Task: estimate the a learned potential, quasi-harmonic to first order, on a structure that the potential relaxed and DFT didn't result for NiSi2P3 in Imm2.
Answer: direction-averaged linear CTE at 300 K (MLIP) 2.8 ×10⁻⁶ K⁻¹, mean linear thermal expansion coefficient from 300 to 1000 K predicted by a machine-learning potential 3.9 ×10⁻⁶ K⁻¹, mean Grüneisen constant at 300 K using a machine-learned force field 0.49, α_V K_T (300 K, ML potential) 0.97 MPa/K, MLIP-predicted coefficient of thermal expansion α_a at 300 K 2.1 ×10⁻⁶ K⁻¹ and coefficient of thermal expansion in the b direction at 300 K calculated with a machine learning interatomic potential 1.8 ×10⁻⁶ K⁻¹

Q: What does r2SCAN+rVV10 give for TlTa2S4 in R-3m?
A: The current spin polarization P (majority minus minority) is 0.0 %, the Fermi velocity (RMS average) is 4.27 10⁵ m/s, the lowest plasma frequency ω_p along any direction is 0.62 eV, the bulk resistivity times mean free path, ρ_0λ is 19.7 10⁻¹⁶ Ω m², the ρ_0λ along the optimal transport axis is 13.3 10⁻¹⁶ Ω m² and the resistivity scaling figure of merit ρ_0 × λ (worst axis) is 448.7 10⁻¹⁶ Ω m².

Q: What does r2SCAN give for Ba2FeIO6 in Fm-3m?
A: The density is 6.52 g/cm^3, the signed distance to the hull of all other phases (positive above) is 146 meV per atom and the cohesive energy is 4.53 eV atom⁻¹.

Q: What does Boltzmann equation in PET-OMat (on a structure that the potential relaxed and DFT didn't) give for BaGeB2O6 in R-3 (temperature: 300)?
A: The mean LTC at 300 K (phonon Boltzmann equation, machine-learned force field) is 4.70 W m-1 K-1, the κ_ph at 300 K along the most thermally conductive direction, from the BTE using a machine learning potential (MLP) is 5.20 W m-1 K-1, the LTC in the most thermally resistive direction at 300 K from the phonon Boltzmann equation with MLIP force constants is 3.60 W m-1 K-1, the κ_L anisotropy (max/min) at 300 K from the phonon BTE with an ML potential is 1.42, the MLIP-BTE average κ_lat at 300 K with no isotope scattering is 4.70 W m-1 K-1 and the average fractional linewidth Γ/ω at T = 300 K from the phonon BTE with an ML potential is 2.0 %.

Q: What does r2SCAN give for Mg2ZnF6 in P42/mnm?
A: The ΔH_f is -3.42 eV atom⁻¹.

Task: estimate the HSE06 result for BaZn8S9 in P-4m2.
Answer: calculated band-gap energy 2.59 eV

Q: What does r2SCAN, from the optical spectrum give for SrNiCd2 in Cmcm?
A: The plasma frequency ω_p of the free electrons is 4.21 eV.

Task: estimate the linear response in PBEsol result for ScBeSi in P-6m2.
Answer: electron-phonon interaction constant λ 0.28

Task: estimate the r2SCAN result for MgSnGeO5 in C2/c.
Answer: ΔH_f -2.11 eV atom⁻¹

Q: What does r2SCAN+rVV10 give for InBF4 in Pbcn?
A: The ΔH_f is -2.73 eV atom⁻¹.

Task: estimate the r2SCAN, from the optical spectrum result for MgHgIn in Pmma.
Answer: plasma frequency ω_p of the free electrons 7.31 eV

Q: What does r2SCAN give for Na2Ca5I12 in C2/m?
A: The clamped-ion permittivity ε_∞ computed with the r2SCAN functional is 3.33.

Q: What does r2SCAN give for wolframite InTaO4 in P2/c?
A: The maximum zone-center phonon frequency without the nonanalytic correction is 821 cm^-1, the frequency of the most intense Raman mode in the 120–400 cm⁻¹ range is 361 cm^-1, the differential Raman cross-section per unit volume of the most intense peak between 120 and 400 cm⁻¹ is 94.4 10⁻⁹ per cm and steradian, the total Raman scattering efficiency in the 120–400 cm⁻¹ range (excluding LO modes) is 270.8 10⁻⁹ per cm and steradian and the integrated intensity of the strongest Raman peak between 120 and 400 cm⁻¹ relative to the whole spectrum is 15 %.
As measured, InTaO4 (P2/c) has a highest zone-centre phonon of 829 cm⁻¹ (powder, Raman scattering).

Task: estimate the a constant relaxation time in PBEsol with spin-orbit coupling result for La4AsP3 in Pm-3m (temperature: 300, doping: 20).
Answer: n-type Seebeck coefficient S (CRTA, n = 10²⁰ cm⁻³, T = 300 K) -65 uV/K and constant-relaxation-time thermoelectric power for 10²⁰ holes/cm³ at 300 K 28 uV/K

Q: What does a learned potential, quasi-harmonic to first order, on a structure that the potential relaxed and DFT didn't give for Li4Y3Pd4Sb4 in P-43m?
A: The linear thermal expansion coefficient α_c at 300 K calculated with a machine learning interatomic potential is 13.2 ×10⁻⁶ K⁻¹.

Q: What does r2SCAN give for MgCdS2 in P-4m2?
A: The minimum direct band gap in r2SCAN (starting point of the model) is 2.76 eV.